Computed values

[PBEsol] NiSi, (001)-oriented film, ~11 Å thick, outermost Ni replaced by Pd: work function φ = 4.57 eV
[PBE] CuInTe2 (C2/m, No. 12), (010) surface plane, slab thickness = 6.2 Å: work function φ = 4.48 eV
[PBEsol] hcp Mg (P6_3/mmc, No. 194), (0001) surface plane, slab thickness = 15.4 Å: work function φ = 3.71 eV; vs measured: work function = 3.84 eV (hcp, (0001) face)
[PBEsol] MgAl (R-3m, No. 166), (10-10) surface plane, slab thickness = 5.3 Å: work function φ = 3.95 eV